monoclinic BaMnAsCl [Cm] | rev-vdW-DF2 | minimum first-shell distance around As: 2.556 Å | longest As bond length in the first coordination shell: 2.608 Å
rhombohedral Zr2Ta3C5 [R-3m], (0001) biaxial strain, ε = -2.4% | MACE-MPA-0 (machine-learned potential) | energy relative to the unstrained structure: 27.92 meV/atom | direction-averaged in-plane stress σ_ip (positive for tension): -16.07 GPa
purple plague (AuAl2), external pressure of 1.5 GPa | PET-OMat-S (machine-learned potential) | volume: 18.1 A^3/atom; vs expt.: AuAl2 (Fm-3m) at ambient pressure: volume 18.00 Å³/atom (diffraction)
orthorhombic Pb2PdO3 [Immm] | LDA | computed VBM–CBM gap: 0.00 eV
W2Se3Te [Imm2], Imm2 order with 36% unlike pairs | optB88-vdW | formation energy from the elements: -0.38 eV/atom
InGaPAs [Pmm2] | HSEsol | computed E_g (direct): 0.766 eV
trigonal VSnS4 [P3m1], (0001) biaxial strain, ε = -1.5% | PBE+D3(BJ) | volume: 19.4 A^3/atom
tetragonal InGaPSb [I-4m2] | PBE | density: 4.973 g/cm3 | nearest-neighbor distance averaged over all atoms: 2.566 Å | a: 8.587 Å | lattice constant c: 12.22 Å
orthorhombic Ti4Hf4CN7 [Amm2], external pressure of 5 GPa | PET-MAD-S 1.6 (machine-learned potential) | volume: 10.6 A^3/atom
ScYN2 [P4/mmm] | SevenNet-l3i5 (machine-learned potential) (remark: without LO-TO splitting) | highest phonon wavenumber at q = 0 (without LO–TO splitting): 506 cm^-1
anatase (titanium dioxide), +2% biaxial strain parallel to (001), zero out-of-plane strain | PET-MAD-S 1.6+D3(BJ) (machine-learned potential) | energy relative to the unstrained structure: 12.90 meV/atom | direction-averaged in-plane stress σ_ip (positive for tension): 8.698 GPa
Ru2IrNiSi8 [R3m] | r2SCAN | computed VBM–CBM gap: 0.00 eV
tetragonal Sr2HfTiO6 [P4/mmm] | revTPSS | volume: 13.1 A^3/atom
trigonal Al3AsBi2 [P3m1] | LDA (remark: without LO-TO splitting) | highest phonon wavenumber at q = 0 (without LO–TO splitting): 352 cm^-1
monoclinic AlB7N8 [Cm], external pressure of 1 GPa | GFN1-xTB (tight binding) (remark: doubtful: it relaxed to a cell whose proportions differ from the given one's by over 8%) | computed E_g (direct): 1.499 eV
monoclinic NbMo3Te8 [Pm] | PBE+D3(BJ) | a: 6.404 Å | b-axis lattice constant: 3.489 Å | lattice constant c: 13.13 Å | density: 7.953 g/cm3 | nearest-neighbor distance averaged over all atoms: 2.741 Å | ∠(a, c) of the conventional cell: 94.25 degrees